First-principles data

Q: What does our DFT code (PBEsol) give for Si: the Si(001) surface with 3 Cl added and 2 Si removed, structure 308fe4?
A: The ΔE vs. initial structure is -0.40 eV.

Task: estimate the DFT (r2SCAN) result for the (11-22) surface plane of trigonal Cr2N (dichromium nitride) in No. 162.
Answer: surface energy σ 1.88 J/m2

Q: What does DFT (r2SCAN) give for tetragonal CaY2S3 in No. 139?
A: The calculated density is 4.03 g/cm3, the formation energy with respect to competing phases is 11 meV atom⁻¹, the cohesion energy is 5.52 eV atom⁻¹ and the N(EF) is 0.31 per eV per atom.

Q: What does DFT (r2SCAN) give for orthorhombic bismuth metasilicate in No. 36?
A: The r2SCAN electronic dielectric constant is 4.55.

Task: estimate the DFT (r2SCAN) result for cubic InI (indium(I) iodide) in No. 225.
Answer: shear modulus G 6 GPa and Young's modulus E 16 GPa

Task: estimate the DFT (r2SCAN) result for tetragonal Ni2Pa3B2N3 in No. 139 (remark: the magnetic order is undecided).
Answer: net magnetic moment μ 0.07 μB/atom

Task: estimate the DFT (r2SCAN) result for the (111) surface plane of orthorhombic ScOF (scandium oxyfluoride) in No. 29.
Answer: surface energy σ 1.07 J/m2

Q: What does DFT (r2SCAN) give for monoclinic Cd3In2O6 in No. 12?
A: The formation energy from the elements is -1.46 eV atom⁻¹.

Task: estimate the DFT (r2SCAN) result for orthorhombic Ca5Pd2Ge in No. 46.
Answer: calculated density 3.77 g/cm3, formation energy with respect to competing phases 82 meV atom⁻¹, cohesion energy 3.39 eV atom⁻¹ and N(EF) 0.41 per eV per atom

Task: estimate the DFT-PBEsol result for SmNiGe in Pnma.
Answer: calculated density 8.72 g/cm3 and N(EF) 0.80 per eV per atom

Q: What does r²SCAN+rVV10 give for monoclinic LaAuC in No. 12?
A: The calculated density is 8.83 g/cm3, the cohesion energy is 5.72 eV atom⁻¹ and the N(EF) is 0.39 per eV per atom.

Q: What does r²SCAN+rVV10 give for monoclinic Pb2CdO2I2 in No. 12?
A: The net magnetic moment μ is 0.00 μB/atom.

Task: estimate the a learned potential, on slabs that it relaxed and DFT didn't result for Sc2MnRh5B2 in P4/mbm.
Answer: weighted surface energy ⟨γ⟩ from the Wulff construction (slabs optimised with an ML potential, not with DFT) 2.54 J/m2, surface area share of the dominant form in the equilibrium morphology (slabs relaxed by ML potential, not DFT) 30 %, flatness of the equilibrium crystal shape from slabs relaxed with a machine-learning potential rather than DFT 1, elongation of the equilibrium crystal shape from slabs relaxed with a machine-learned potential rather than DFT 1 and sphericity of the equilibrium crystal shape from slabs relaxed with a machine-learning potential rather than DFT 0.97

Task: estimate the DFT-PBE result for H3C–Si(O)(O)–Si–OCH3 dimers at +1% strain.
Answer: ΔE(strain + steric) 0.97 eV per dimer and ionisation energy 3.62 eV

Q: What does r²SCAN+rVV10 give for orthorhombic InGeI3 in No. 33?
A: The calculated density is 5.09 g/cm3, the formation energy with respect to competing phases is 124 meV atom⁻¹ and the cohesion energy is 2.58 eV atom⁻¹.

Q: What does DD-RSH-CAM, with the vacuum from r²SCAN+rVV10 give for the (0001) surface of K3Cu3As2 in R-3m?
A: The E_vac − E_VBM (DD-RSH-CAM) is 3.05 eV and the DD-RSH-CAM electron affinity is 0.59 eV.

Task: estimate the DFT-PBE result for the (10-10) surface plane of hexagonal BaPt in No. 194.
Answer: surface energy σ 0.52 J/m2

Q: What does r²SCAN+rVV10 give for HgCd2F6 in I4/mmm?
A: The vertical energy spacing from the valence band edge to the next band below is 0.27 eV, the minimum energy separation to the next conduction band for states near the CBM is 2.92 eV and the smallest separation ΔE_min to the next band for near-edge hole states is 0.00 eV.

Q: What does DFT (r2SCAN) give for tetragonal ThPt2Si2 in No. 129?
A: The calculated density is 12.56 g/cm3, the formation energy with respect to competing phases is -110 meV atom⁻¹, the cohesion energy is 6.52 eV atom⁻¹ and the N(EF) is 0.29 per eV per atom.

Q: What does VASP (PBEsol) give for 4H-SiC:Ga ([Ga] = 10^17 cm⁻³, growth temperature 1425 °C, anion share 0.8) (remark: an upper limit)?
A: The log10 of the compensating charge concentration in cm⁻³ is 12.

Task: estimate the QSGW result for cubic perovskite rubidium magnesium fluoride.
Answer: theoretical band gap 14.47 eV

Task: estimate the DFT-PBE result for ScAg2In in Fm-3m.
Answer: formation energy from the elements -0.32 eV atom⁻¹

Q: What does r²SCAN+U give for rock-salt manganese monoxide?
A: The theoretical direct band gap is 2.70 eV.

Q: What does r²SCAN+rVV10 give for rhombohedral NaC6 in No. 166?
A: The theoretical band gap is 0.00 eV.

Q: What does DFT (r2SCAN) give for δ-Ni3Sb?
A: The calculated density is 9.87 g/cm3, the formation energy with respect to competing phases is 27 meV atom⁻¹, the cohesion energy is 4.23 eV atom⁻¹ and the N(EF) is 0.70 per eV per atom.

Q: What does DFT (r2SCAN) give for Cs2NbVO6 in P21?
A: The stabilization energy due to electron self-trapping is 0.75 eV and the depth of the electron polaron state below the conduction band minimum is 2.01 eV.

Q: What does DFT-PBEsol give for NbN on GaN with an interlayer of nine aluminum nitride planes followed by one indium nitride plane (strain +0.1%, indium in plane no. 5 of the channel) (remark: planes in order from the GaN)?
A: The 2DEG sheet density is 18.4 10¹²/cm², the mean energy barrier height is 1.88 eV, the minimum nitride-plane buckling is 0.56 angstrom, the depth of the channel electron gas is 9.63 angstrom and the energy splitting between quantized subbands is 0.862 eV.

Task: estimate the VASP (PBE, initial state) result for the Si(O)(O)–Si dimer terminated by H3CO (left) and H (right) at a strain of −1%.
Answer: Si 2p core-level shift of the left atom 1.47 eV and right-atom Si 2p core level shift -0.06 eV

Task: estimate the DFT (r2SCAN) result for tetragonal La2CoCuGa6 in No. 99.
Answer: largest atomic magnetic moment 1.34 μB, μ_0M_s 0.00 T, Fermi-level spin polarization magnitude 0.0 % and energetic preference for ferromagnetism over the lowest-lying alternative ordering -13 meV per magnetic atom

Task: estimate the DFT (r2SCAN) result for rhombohedral LiOH (lithium hydroxide) in No. 160.
Answer: V/N 7.6 Å3/atom
In experiments on LiOH (P4/nmm), the volume is 9.08 Å³/atom (diffraction).

Q: What does DFT-PBE give for triclinic Li2SiTeO6 in No. 2?
A: The V/N is 10.4 Å3/atom.

Q: What does HSE06, with the vacuum from r²SCAN+rVV10 give for the (010) surface of GaSbO4 in Cmmm?
A: The HSE06 ionisation potential (IP) is 9.09 eV and the electron affinity χ of the lowest-energy surface calculated with HSE06 is 6.41 eV.